First-principles data

* stannite-type CZTSe, Sn-site Li, sublattice concentration 1/4: r2SCAN meta-GGA substitution energy E_sub -0.09 eV
* SnHf2S3Se3 (space group P3m1, #156), Sn-site Pb, sublattice concentration 1/4: HISS calculated E_LUMO − E_HOMO 0.182 eV
* B2 RuV (space group Pm-3m, #221), vanadium-site Mg, sublattice concentration 1/16: DFT (PBEsol) substitution energy E_sub -0.52 eV
* (0 0 1)-oriented Co2Sc5 surface (space group C2/c, #15), film thickness 12.6 Å: r²SCAN+rVV10 (remark: doubtful: it includes the strain energy of another functional's geometry) E_surf 1.63 J m-2
* TiZr2S2Se4 (space group P3m1, #156), neutral Se vacancy (site 2 of 4), pure-element reservoirs, 36-atom supercell: rVV10 energy of formation 3.28 eV
* AuBa4PTeS (space group Pm, #6): HSE06 hybrid DFT calculated VBM–CBM gap 0.93 eV
* VSb3Se8 (space group R-3m, #166), sheet, 1 ML: r²SCAN+D3(BJ) ⟨dNN⟩ 2.622 Å, vertical distance between the top and bottom atoms 3.337 Å, lattice parameter a 7.583 Å
* TaNb4Mo5 (space group P4/mmm), (110) surface, 6.8 Å film: r²SCAN+SOC (remark: doubtful: it includes the strain energy of another functional's geometry) E_surf 2.88 J m-2
* Cu3Au-type SnPt3, Sn-site Ca, sublattice concentration 1/8: OFR2 density of states within about 0.4 eV of the Fermi energy 0.429 states/eV per atom
* Lu4SO7 (space group Cm): HSE06 hybrid DFT formation energy -2.68 eV atom⁻¹
* Sr2Pd (space group I4/mcm), (100) surface, 7.4 Å film: PET-MAD-S 1.6 (machine-learned potential) E_surf 0.35 J m-2
* PtBaS6 (space group P-1, #2), neutral S vacancy (next to 1 S), 24-atom supercell: GW (G0W0 from PBE) calculated widest band gap in the vicinity of the Fermi level 2.287 eV, calculated E_LUMO − E_HOMO 2.287 eV
* LaRhPdIn2 (space group P4/nmm): OFR2 density of states within about 0.2 eV of the Fermi energy 0.668 states/eV per atom
* PdPt6 (space group C2/m): DFT (PBEsol) Pt–neighbour distance averaged over the 12 closest atoms 2.764 Å
* Ga5PtU (space group P4/mmm, #123): HSE06 hybrid DFT (remark: not the ground state; doubtful) spin polarization ratio near the Fermi energy -3.80 %, largest atomic spin magnetic moment 1.884 μB; vs lab value: ordered moment = 0.25 μB (tetragonal, for U)
* CaGeP2O8 (space group C2/c, #15), Ge-site Si, sublattice concentration 1/4: DFT (PBEsol) substitution energy E_sub -3.06 eV
* Al2NbTa (space group P4/mmm, #123): r2SCAN meta-GGA density of states within about 0.4 eV of the Fermi energy 0.454 states/eV per atom
* SnNiAuIn (space group P3m1, #156), neutral In antisite on the Ni site (next to 2 Au, 3 In and 3 Sn), 36-atom supercell: r2SCAN meta-GGA average outward displacement of the defect's nearest neighbors 0.208 Å, maximum displacement of a host atom from its unrelaxed position 0.254 Å
* Nb2Ti3 (space group I4/mmm, #139): DFT (PBEsol) (remark: without LO-TO splitting) highest-frequency Γ mode without LO–TO splitting 249 1/cm
* TiZr2HfS8 (space group P2, #3): PET-MAD-S 1.6+D3(BJ) (machine-learned potential) volume per atom 21.7 Å³ per atom
* (0 0 1)-oriented ZnCuPd3 surface (space group Cmcm, #63), film thickness 8.1 Å: HSE06 hybrid DFT work function φ 4.79 eV
* θ-alumina (space group C2/m, #12), Al-site Ag (6-fold site), sublattice concentration 1/12: DFT-LDA net spin magnetization integrated over the cell 2 μB, largest atomic spin magnetic moment 0.769 μB
* HfSe3 (hafnium triselenide) (space group P2_1/m, #11), sheet, 3-layer-thick film: rVV10 ionization potential 5.39 eV
* Cd5S3Se2 (space group Imm2, #44): HSE06 hybrid DFT formation energy -0.77 eV atom⁻¹
* HfTi2N2 (space group Immm), (010) surface, 6.1 Å film: HSE06 hybrid DFT calculated VBM–CBM gap 0.00 eV
* (11-20)-oriented In2AuNi surface (space group P-3m1, #164), film thickness 8.3 Å: r²SCAN+SOC (remark: doubtful: it includes the strain energy of another functional's geometry) E_surf 0.96 J m-2
* BiAuSr2 (space group P4/mmm, #123), neutral Sr vacancy, pure-element reservoirs, 32-atom supercell: DFT (PBEsol) energy of formation 2.30 eV
* CoNi2Zn (space group I4/mmm), neutral Ni vacancy, 32-atom cell: r2SCAN meta-GGA density of states within about 0.4 eV of the Fermi energy 0.752 states/eV per atom, spin polarization ratio near the Fermi energy -60.24 %, net spin magnetization integrated over the cell 21.3 μB, largest atomic spin magnetic moment 1.921 μB
* Au5Ta (space group P4/mmm, #123): EAM (force field) (remark: doubtful: it relaxed to a cell whose proportions differ from the given one's by over 8%; without LO-TO splitting) highest-frequency Γ mode without LO–TO splitting 123 1/cm
* Zr4C3P (space group R-3m, #166): DFT (PBEsol) density of states within about 0.4 eV of the Fermi energy 0.185 states/eV per atom
* (1 1 0)-oriented La2AsTe surface (space group P4/mmm, #123), film thickness 15.6 Å: r²SCAN+SOC calculated VBM–CBM gap 0.00 eV
* AuTlThS3 (space group Cmcm, #63): DFT (PBEsol) absorption edge at α = 10 μm⁻¹ 2.264 eV, R at 589 nm 34.87 %, 589 nm refractive index 3.873, 589 nm extinction coefficient 0.199, 193 nm refractive index 1.995, 193 nm extinction coefficient 1.801